DFT results

Formula  Space group  System  Method  Remark  Result  measured
w-BN  P6$_{3}$mc, No. 186  +3% uniaxial deformation along [0001]  GGA-PBE  -  harmonic mean of the directional hole effective masses 0.688 m0; ΔE vs. the undeformed cell 15.55 meV/atom; tension-positive uniaxial stress 26.67 GPa  -
Al$_{3}$InO$_{6}$  R3, No. 146  -  mBJ  doubtful  harmonic mean of the directional hole effective masses 3.464 m0  -
3R-WS2  R3m  -2.4% biaxial strain in the (0001) plane  MS2  -  harmonic mean of the directional hole effective masses 0.734 m0  WS2 (single-layer 2H, P63/mmc): hole mass 0.45 m_e (monolayer, doped, 85 K, ARPES)
AlGaLa$_{2}$O$_{6}$  P4/mmm, No. 123  7.5 GPa  GGA-PBEsol  doubtful: the k-points may have missed a band edge, or a crossing of bands  harmonic mean of the directional hole effective masses 1.110 m0  -
O$_{8}$SiSn$_{3}$  Cmmm, No. 65  (100) plane strained biaxially by +1%  BLYP  -  harmonic mean of the directional hole effective masses 1.663 m0  -
Mg2TiGeO6  R3  -  RPBE  -  harmonic mean of the directional hole effective masses 1.751 m0  -
O$_{7}$Sc$_{2}$Ti$_{2}$  C2/m, No. 12  (010) plane strained biaxially by +0.75%  GGA-PBEsol  doubtful  harmonic mean of the directional hole effective masses 1.373 m0  -
Mg$_{4}$O$_{5}$Sn  R$\bar{3}$m, No. 166  -  r²SCAN  -  harmonic mean of the directional hole effective masses 1.548 m0  -